ZnAsInS$_4$ (Imma); PET-MAD-S 1.6+D3(BJ) (machine-learned potential); mean atomic volume: 20.7 A^3/atom
HfRh$_2$Zn (Fm$\bar{3}$m); SCAN; mean atomic volume: 15.0 A^3/atom
RbMgP$_3$O$_6$ (R3); PBEsol; mean atomic volume: 16.2 A^3/atom
Rh$_3$Al$_5$ (Fmm2); PET-OMAD-S (machine-learned potential); mean atomic volume: 14.2 A^3/atom
TaNi$_3$ (Pm$\bar{3}$n); PBEsol; mean atomic volume: 12.1 A^3/atom; vs experiment: TaNi3 (Pmmn): volume = 12.34 Å³/atom (diffraction)
RhPdZnGa (P4mm); BEEF-vdW; mean atomic volume: 14.5 A^3/atom
Zn$_4$Si (I$\bar{4}$2m); r2SCAN+D3(BJ); mean atomic volume: 16.5 A^3/atom
SrMg$_5$ (P6/mmm); AM05; mean atomic volume: 27.5 A^3/atom
Cd$_3$Hg$_2$SeTe$_4$ (R3m); PBEsol; mean atomic volume: 33.1 A^3/atom
Sn$_3$Si$_7$ (I$\bar{4}$m2); LDA; mean atomic volume: 23.4 A^3/atom
BeTe (Fm-3m); PBEsol; mean atomic volume: 18.7 A^3/atom
Y$_2$ScGaN (P4/mmm); r2SCAN+SOC; mean atomic volume: 19.8 A^3/atom
Li$_3$SbS$_4$ (I$\bar{4}$2m); r2SCAN+D3(BJ); mean atomic volume: 21.3 A^3/atom
Nb2GaC MAX phase (P63/mmc), +0.75% biaxial strain in the (0001) plane; r²SCAN; mean atomic volume: 14.6 A^3/atom
GdCo$_2$IrPt$_2$ (Imma); PBEsol; mean atomic volume: 15.8 A^3/atom
Pb$_5$Se$_4$Te (C2/m), ε_[001] = +0.75%, uniaxial; GFN1-xTB (tight binding); mean atomic volume: 26.7 A^3/atom
YAuAgAl (F$\bar{4}$3m); r²SCAN; mean atomic volume: 19.5 A^3/atom
SnPt2S2TeSe3 (Cm); HSE06+D3(BJ); mean atomic volume: 20.8 A^3/atom
LaYLuAlO$_6$ (R3); PBEsol; mean atomic volume: 12.3 A^3/atom
Ru$_2$ZrGe (P4/mmm); LDA; mean atomic volume: 14.6 A^3/atom
VTe$_2$ (P$\bar{3}$m1); rVV10; mean atomic volume: 26.6 A^3/atom; vs experiment: VTe2 (C2/m): volume = 24.47 Å³/atom (diffraction)
Ga$_2$NP (R3m), ε_[1$\bar{1}$00] = +2%, uniaxial; PBEsol; mean atomic volume: 15.7 A^3/atom
YScCu2Ga2 (P-3m1), at 9 GPa; PBEsol; mean atomic volume: 16.0 A^3/atom
Sr$_3$Sc$_2$O$_5$S (P4/mmm); AM05; mean atomic volume: 16.1 A^3/atom